Within r2SCAN, Nd5Ir3 (space group I4/mcm) is found to have a ρ of 10.74 g cm⁻³, an E_compound − E_competing phases of 92 meV/atom and a D(E_F) of 0.80 per eV per atom.
Al3YN4 (space group Cm) was studied in r²SCAN+rVV10, where its ρ equals 3.86 g cm⁻³, its E_compound − E_competing phases equals 282 meV/atom and its atomization energy per atom equals 5.83 eV atom⁻¹.
Within r²SCANh, Zn7HgGe8Te8O48 (space group P312) is found to have a V/N of 11 Å3/atom.
Within r2SCAN, AlErO3 (space group Pnma) (remark: 4f levels left out) is found to have a theoretical minimum direct band gap of 6.77 eV.
Within HSE06, on the structure from r²SCAN, ScGdO3 (space group Pnma) is found to have a clamped-ion dielectric permittivity ε(∞) of 4.21.
Within r2SCAN, a (001)-oriented sigma-phase Pt4Ta11 surface is found to have a F adsorption energy (r2SCAN) of -2.307 eV.
Within r²SCAN+rVV10, In2BiTe3 (space group Immm) is found to have a bulk modulus B_0 of 44 GPa.
Within r²SCAN+rVV10, HfNa2S3 (space group C2/m) is found to have a theoretical E_gap of 2.4 eV.
UCa3O6 (space group R-3) was studied in an optimally tuned hybrid (PBE-based), where its tuned fraction of short-range exact exchange equals 23.8 % and its Wannier function spread (tuning orbital) equals 1.14 Å².
Within r²SCAN+rVV10, a (211)-oriented Ga2TeSe2 surface (space group I41md) (remark: may be polar) is found to have a surface energy per unit area of 0.6 J m-2.
Experiment gives InS (Pnnm) a formation enthalpy of -33 kcal/mol (298 K). InS (space group I4/mmm) was studied in r2SCAN, where its enthalpy of formation equals -0.7 eV atom⁻¹.
Within LDA, Ir3YB2 (space group P6/mmm) is found to have a magnetization M of 0.0 μ_B/atom.
Within the Hubbard-I limit (on PBEsol, with multiplets scaled to measurement), TbSeBr (space group Pmmn) is found to have a valency of the f-element ion within the Hubbard-I approximation of 3 and a Hubbard-I excitation energy for fⁿ → fⁿ⁺¹ + valence-band hole of 4.5 eV.
a (100)-oriented TaHfN3 surface (space group Pnma) was studied in r2SCAN, where its valence band maximum below the vacuum level equals 5.8 eV.
Hg3TeS2 (space group C2) was studied in r²SCAN with spin-orbit coupling, where its r²SCAN spin-splitting energy ΔE at the CBM equals 67 meV, its coefficient of the k-linear term in the conduction-band-edge spin splitting calculated with r2SCAN equals 0.63 eV Å, its relative weight of the Rashba component in the r2SCAN conduction-band-edge spin texture equals 82 %, its single-axis share of the spin texture at the conduction band minimum in r²SCAN equals 77 %, its overall proportion of CBM spin polarization along one axis from r2SCAN equals 76 % and its valley splitting at the valence band maximum (r2SCAN) equals 0.000 meV.
InPtSr (space group Pnma) was studied in r²SCAN+rVV10, where its enthalpy of formation equals -0.9 eV atom⁻¹.
InWO4 (space group Cmmm) was studied in r2SCAN, where its V/N equals 12 Å3/atom.
ScRe2O6 (space group P21/c) was studied in r2SCAN, where its V/N equals 11 Å3/atom.
Within the study of a defect in DD-RSH-CAM (with r²SCAN's lattice and size correction), a Br interstitial (Br_i) in ZnO is found to have a DD-RSH-CAM donor ionization energy of 1.42 eV, an E_A − E_VBM of the defect (DD-RSH-CAM) of 3.38 eV and a deepest defect level from the nearest band edge (DD-RSH-CAM) of 1.42 eV.
Within DD-r²SCANH with spin-orbit coupling, LaGeSe3 (space group P21/c) is found to have a theoretical E_gap of 2.5 eV.
MoAl2O6 (space group P42/mnm) was studied in r²SCANh, where its theoretical E_gap equals 2.1 eV.
a (112)-oriented RhLaAs surface (space group I41md) was studied in the study of adsorption in HSE06+D4 (starting from r²SCAN's structures), where its adsorption energy of hydrogen from HSE06 with the D4 dispersion correction equals -0.72 eV, its ΔE_ads(CO) at the HSE06-D4 level equals -1.90 eV and its HSE06+D4 adsorption energy difference ΔE_H* − ΔE_CO* equals 1.18 eV.
Within r2SCAN, chalcopyrite BeSiN2 is found to have an enthalpy of formation of -1.4 eV atom⁻¹.
Mn2GaO4 (space group Imma) was studied in r²SCAN+U, where its bulk modulus B_0 equals 167 GPa.